Calculated properties

| Formula | Space group | System | Theory | Remark | Result | measured |
|---|---|---|---|---|---|---|
| RbCuTiN2 | P-4m2 | - | GGA-PBE | - | hole effective mass mh* harmonically averaged over directions 1.420 m_0 | - |
| As2NiO6 | P-31m, trigonal | - | GGA-PBE | - | theoretical band gap 1.23 eV | - |
| Ir | - | - | LDA (VWN) | - | density of states within about 0.2 eV of the Fermi energy 0.902 states/eV per atom; average vF 7.995 10⁵ m/s | - |
| In2SeTe | - | 2D sheet | PBEsol+D3(BJ) | doubtful | E_vac − E_CBM 4.02 eV | - |
| Heusler Co2MnSi | Fm-3m, cubic | - | LAK | - | V/N 11.3 A^3/atom | volume = 11.09 Å³/atom (diffraction) |
| CaMgCuO3 | Imm2 | - | GGA-PBEsol | - | density of states within about 0.2 eV of the Fermi energy 0.118 states/eV per atom | - |
| Hf3O8Ti | P-4m2, tetragonal | - | MACE-MPA-0+D3(BJ) (machine-learned potential) | - | V/N 10.7 A^3/atom | - |
| O3SnZr | Pm-3m, cubic | - | LAK | - | Hill shear modulus 77.33 GPa; Young's modulus E in the Hill approximation 199.8 GPa; c11 300.3 GPa; c12 90.27 GPa; c44 62.89 GPa | - |
| CNbSY | R3m, rhombohedral | - | PET-OMat-S (machine-learned potential) | - | Hill shear modulus 80.67 GPa; Young's modulus E in the Hill approximation 202.8 GPa; c11 246.1 GPa; c12 72.93 GPa; c13 95.30 GPa; c33 234.6 GPa | - |
| HgS2Zn | P6_3mc, hexagonal | - | PET-OMat-S (machine-learned potential) | - | incompressibility 57 GPa | - |
| W2MoSi6 | C222 | -0.5% uniaxial strain along [001] | GGA-PBE | - | V/N 13.6 A^3/atom | - |
| Ta3Mo | P4/mmm | -1.5% biaxial strain in the (001) plane | EAM (force field) | without LO-TO splitting | highest phonon wavenumber at q = 0 (without LO–TO splitting) 205 cm-1 | - |
| delafossite CuLaO2 | R-3m | - | PET-MAD-S 1.6 (machine-learned potential) | - | V/N 17.9 A^3/atom | volume = 18.10 Å³/atom (diffraction) |
| GaIn2O6Y | P-6m2, hexagonal | - | MACE-MPA-0 (machine-learned potential) | - | incompressibility 146 GPa | - |
| HfO4Zr | Pmmn, orthorhombic | - | r²SCAN | - | theoretical lowest direct bandgap 4.688 eV | - |
| Al2PAs | R3m | - | GGA-PBEsol | - | theoretical lowest direct bandgap 2.039 eV | - |
| NbO6PbSrTi | I-4, tetragonal | - | SevenNet-l3i5 (machine-learned potential) | - | heat of formation -2.53 eV atom⁻¹ | - |
| As2CdGeRb | P-1, triclinic | -1.2% uniaxial strain along [100] | GGA-PBE | - | V/N 29.2 A^3/atom | unstrained As2CdGeRb (P-1): volume = 27.30 Å³/atom (173 K, diffraction) |
| HfO8Sn2Zr | C2/m, monoclinic | - | TPSS | doubtful: it includes the strain energy of another functional's geometry | heat of formation -2.61 eV atom⁻¹ | - |
| ClCsIRb | P4mm, tetragonal | -3.6% biaxial strain in the (001) plane | MACE-MPA-0 (machine-learned potential) | - | V/N 48.9 A^3/atom | - |
| Cd3S4Se2Zn3 | P3m1, trigonal | -2% biaxial strain in the (0001) plane | GGA-PBE | - | lattice parameter a 3.993 angstrom; lattice constant c 20.49 angstrom; D_calc 4.811 g/cm³; ⟨dNN⟩ 2.439 angstrom; shortest Zn–neighbor distance in the first coordination shell 2.344 angstrom; d_max from Zn to its first coordination shell 2.469 angstrom | - |
| Sn2Si | P3m1 | - | DFT-LDA | - | theoretical band gap 0.00 eV | - |
| stannite-type CuGaS4Zn2 | - | +1% uniaxial strain along [001] | GGA-PBEsol | doubtful | average high-frequency dielectric constant 7.279; long-wavelength refractive index n∞ averaged over polarisation directions 2.698 | - |
| CaO6SnSrTi | Pmmm, orthorhombic | at 5 GPa | GGA-PBEsol | - | V/N 12.1 A^3/atom | - |
| GeSi3Ti4 | P2/m, monoclinic | - | GGA-PBEsol | - | heat of formation -0.60 eV atom⁻¹ | - |
| L10 MnPd | - | - | GGA-PBEsol | not the ground state | average vF 5.863 10⁵ m/s; spin polarization near the Fermi level -36.96 %; maximum spin magnetic moment on a single atom 3.832 Bohr magnetons | MnPd (CuAuI type, P4/mmm): ordered moment = 4.4 μB (for Mn, 298 K, neutron diffraction) |
| CHf3N3V | Amm2, orthorhombic | spins alternating (001) planes | GGA-PBE | - | V/N 11.2 A^3/atom | - |
| CeS | Fm-3m | on the lattice of LaS | DFT-LDA | - | net magnetic moment μ 0.17 Bohr magnetons per atom | - |
| Hf2KO6Sc | I-42m, tetragonal | - | rSCAN | - | theoretical band gap 3.64 eV | - |
| AgCoFePb | F-43m, cubic | at 12 GPa | r²SCAN | - | net magnetic moment μ 1.09 Bohr magnetons per atom | - |
| zinc-blende AlP | F-43m | - | GGA-PBEsol | - | static dielectric constant ε0 10.4 | static permittivity = 9.8 (compilation) |
| cubic SrMoO3 | Pm-3m | - | GGA-PBEsol | - | V/N 12.3 A^3/atom | - |